Computed values

* Ge₃S₂Se (Immm, no. 71): PBE0 (remark: doubtful: the step to a band edge, which was taken from another method's bands, may not hold here) calculated band-gap energy 0.0 eV
* cubic diamond (C): DFT-PBE calculated band-gap energy 4.2 eV; vs observed: band gap = 5.45 eV (diamond)
* rutile HfO₂: WC calculated band-gap energy 3.8 eV; vs observed: HfO2 (phase not stated): band gap = 5.65 eV (300 K)
* alpha-Ga₂O₃ (R-3c, no. 167), -1% strain applied along the [0001] axis: HSE06@PBE calculated band-gap energy 4.5 eV; vs observed: unstrained Ga2O3 (α, corundum, R-3c): band gap = 5.1 eV
* Sn₃N₄ (P31c, no. 159): DFT (r2SCAN) calculated band-gap energy 0.7 eV; vs observed: Sn3N4 (Fd-3m): band gap = 1.6 eV (powder, soft X-ray absorption and emission spectroscopy)
* CdNaSb (Pnma, no. 62): DFT-PBEsol (remark: doubtful: the gap is so narrow that the bands may be crossed or inverted) calculated band-gap energy 0.0 eV
* TiOS (P-4m2): GW (G0W0@PBEsol) calculated band-gap energy 2.1 eV
* WNb₆C₂P₅ (P3m1, no. 156): revTPSS calculated band-gap energy 0.0 eV
* chalcopyrite CuAlS2 (I-42d): TASK calculated band-gap energy 2.8 eV; vs observed: band gap = 3.5 eV (chalcopyrite)
* MoWO₆ (P2₁/m, no. 11), under biaxial strain of +2% in the (001) plane: PBE0@PBE calculated band-gap energy 3.7 eV
* CdCl₂ (R-3m, no. 166): DFT (LDA) calculated band-gap energy 3.3 eV; vs observed: band gap = 6.4 eV (single crystal, near-normal-incidence reflectance)
* TaRuBa₂O₆ (P4/mmm, no. 123): hybrid DFT (HSE06) calculated band-gap energy 0.0 eV